{"compound": "La3Bi2Te (100)", "space_group": "No. 71", "system": "9.2 Å thick layer", "method": "GGA-PBEsol", "surface energy σ [J m⁻²]": 0.94}
{"compound": "MnCo4In", "space_group": "No. 216", "system": "neutral manganese-site vacancy, pure-element reservoirs, 24-atom supercell", "method": "HSE", "remark": "doubtful: it includes the strain energy of another functional's geometry", "defect formation enthalpy ΔH_f [eV]": 2.02}
{"compound": "WTi3C4", "space_group": "No. 139", "method": "HSE12s", "calculated VBM–CBM gap [eV]": 0.00}
{"compound": "La3ZnIn2 (101)", "space_group": "No. 123", "system": "10.8 Å thick layer", "method": "r²SCAN", "near-Fermi-level density of states (DOS, window half-width ≈ 0.2 eV) [states/eV per atom]": 0.934}
{"compound": "Cu3In2 (0001)", "space_group": "No. 164", "system": "10.8 Å thick layer", "method": "HSE", "remark": "doubtful: it includes the strain energy of another functional's geometry", "surface energy σ [J m⁻²]": 1.04}
{"compound": "CaMgCu", "space_group": "No. 14", "system": "tin atom occupying a magnesium lattice site, substitution level 1/8", "method": "r²SCAN+SOC", "remark": "doubtful: it includes the strain energy of another functional's geometry", "ΔE_sub [eV]": -1.13}
{"compound": "NbRh2Pt", "space_group": "No. 123", "system": "tantalum atom occupying a niobium lattice site, substitution level 1/8", "method": "HSE", "ΔE_sub [eV]": -0.36}
{"compound": "Ta4ReWMn2", "space_group": "No. 25", "method": "AM05", "near-Fermi-level density of states (DOS, window half-width ≈ 0.4 eV) [states/eV per atom]": 0.494}
{"compound": "Nb2Ni3", "space_group": "C2/m", "method": "r²SCAN", "atomic volume [Å³/atom]": 13.4}
{"compound": "Mg3Zn8Ga", "space_group": "No. 8", "system": "neutral magnesium-site vacancy (next to 1 Ga, 3 Mg and 12 Zn), 36-site supercell", "method": "GGA-PBEsol", "near-Fermi-level density of states (DOS, window half-width ≈ 0.4 eV) [states/eV per atom]": 0.301}
{"compound": "AuTeH", "space_group": "No. 2", "system": "neutral gold-site vacancy (2-fold site), pure-element reservoirs, 36-atom supercell", "method": "r²SCAN+D3(BJ)", "defect formation enthalpy ΔH_f [eV]": 0.59}
{"compound": "Ge2AlTaO6", "system": "atomically thin sheet", "method": "LDA+U", "calculated maximum bandgap in the neighbourhood of the Fermi energy [eV]": 2.721, "calculated highest occupied to lowest unoccupied eigenvalue gap [eV]": 2.721}
{"compound": "L21 Ni2CuSb (110)", "system": "8.3 Å thick layer", "method": "BLYP", "calculated VBM–CBM gap [eV]": 0.00}
{"compound": "K3NiO2", "space_group": "No. 92", "method": "vdW-DF-C09", "largest local spin magnetic moment μ_spin [μB]": 0.737}
{"compound": "Sn2Ge4Te3S3", "space_group": "No. 6", "method": "GGA-PBEsol", "mean nearest-neighbour (NN) distance of tellurium for a coordination number of 3 [Å]": 2.817, "mean nearest-neighbour (NN) distance of sulfur for a coordination number of 3 [Å]": 2.508}
{"compound": "La2Rh3ZnSi4", "space_group": "No. 115", "method": "HSE", "near-Fermi-level density of states (DOS, window half-width ≈ 0.4 eV) [states/eV per atom]": 0.488}
{"compound": "Ti6MoCu", "space_group": "No. 139", "method": "MACE-MPA-0 (machine-learned potential)", "elastic modulus C44 [GPa]": 66.51, "Hill-averaged Poisson ratio": 0.332, "longitudinal sound velocity v_l (polycrystalline) [km/s]": 5.793, "speed of sound (shear waves, polycrystal) [km/s]": 2.907, "Θ_D (elastic) [K]": 385.8}
{"compound": "MoCrAs3P", "space_group": "No. 8", "method": "GGA-PBEsol", "atomic volume [Å³/atom]": 15.0}
{"compound": "α-Hf", "method": "r²SCAN", "remark": "doubtful", "Fermi-surface average of v_F [10⁵ m/s]": 4.286}
{"compound": "LaRh2Pt3", "space_group": "Cmmm", "method": "r²SCAN", "calculated VBM–CBM gap [eV]": 0.00}
{"compound": "ScMoO2", "space_group": "R-3m", "method": "rMS-RPBEl", "near-Fermi-level density of states (DOS, window half-width ≈ 0.2 eV) [states/eV per atom]": 0.458, "Fermi-surface average of v_F [10⁵ m/s]": 4.893}
{"compound": "V3Cr2Ru", "space_group": "P4/mmm", "system": "(101) surface, 5.5 Å film", "method": "DFT-LDA", "near-Fermi-level density of states (DOS, window half-width ≈ 0.2 eV) [states/eV per atom]": 1.062}
{"compound": "Sr6GeN2 (110)", "space_group": "No. 12", "system": "9.5 Å thick layer", "method": "HSE", "near-Fermi-level density of states (DOS, window half-width ≈ 0.2 eV) [states/eV per atom]": 0.507}
{"compound": "YZnAsO", "space_group": "R-3m", "system": "(11-20) surface, 7.8 Å film", "method": "HISS", "calculated direct band gap [eV]": 2.096, "expt.": "bulk YZnAsO (P4/nmm): band gap 1.9 eV (optical)"}